Simulation summary

MgO (magnesium monoxide) (Fm-3m); SevenNet-l3i5 (machine-learned potential); cell volume per atom: 9.6 Å³/atom [experiment: volume = 9.35 Å³/atom (300 K, diffraction)]